HfO₈Zr₃ (space group C222), (001) plane strained biaxially by +2.25% by MACE-MPA-0 (machine-learned potential) → atomic volume 15.1 A^3/atom
HfNi₂Si₂ (space group I4/mmm), (001) plane strained biaxially by +2.4% by PET-OMAD-S (machine-learned potential) → atomic volume 13.5 A^3/atom
AlBN2 (space group P-6m2) by PBE+D3(BJ) → atomic volume 11.1 A^3/atom
rock-salt SnSe (space group Fm-3m) by GGA-PBE → atomic volume 27.8 A^3/atom [experiment: volume = 27.27 Å³/atom (diffraction)]
Cu2ScPd (space group P4/mmm) by GGA-PBEsol → atomic volume 14.4 A^3/atom
CdTe₂Zn (space group P3m1), (0001) plane strained biaxially by +1.5% by GGA-PBE → atomic volume 33.5 A^3/atom
CdMg₆S₇ (space group R3̄m) by GGA-PBE → atomic volume 18.3 A^3/atom
B₃GaN₂P₂ (space group P3m1) by PET-OMAD-S (machine-learned potential) → atomic volume 10.1 A^3/atom
InSb (space group Pmmn), uniaxial [010] strain of -3% by PET-OMAD-S (machine-learned potential) (remark: doubtful) → atomic volume 26.8 A^3/atom [experiment: unstrained InSb (F-43m): volume = 34.12 Å³/atom (diffraction)]
AlAsGaSb (space group P3m1), (0001) plane strained biaxially by +2% by PBE+D3(BJ) → atomic volume 26.5 A^3/atom
tetragonal perovskite O₃PbTi by revPBE → atomic volume 14.7 A^3/atom [experiment: volume = 12.63 Å³/atom (diffraction)]
hcp Ag (space group P6₃/mmc), uniaxial [0001] strain of +1% by r²SCAN → atomic volume 17.4 A^3/atom [experiment: unstrained Ag (P63/mmc): volume = 17.81 Å³/atom (diffraction)]